First-principles data

At the r2SCAN level, Ga6Al2P4SbAs3 [Cm] shows a hole mass (harmonic mean over directions) of 0.217 m_e and an energy of mixing from Ga3AlP2Sb2 and Ga3AlP2As2 in the Pm structure of 12.64 meV/atom.

At the HSE06 level, α-cesium lead bromide shows a hole mass (harmonic mean over directions) of 0.174 m_e. As measured, CsPbBr3 (Pnma) has a hole mass of 0.26 m_e (angle-resolved photoelectron spectroscopy).

At the PBEsol+D3(BJ) level, ordered GaTe0.25Se0.5S0.25 [Pm] shows a hole mass (harmonic mean over directions) of 0.293 m_e.

At the HSE03 level, S (sulfur) [C2221] shows a hole mass (harmonic mean over directions) of 1.094 m_e.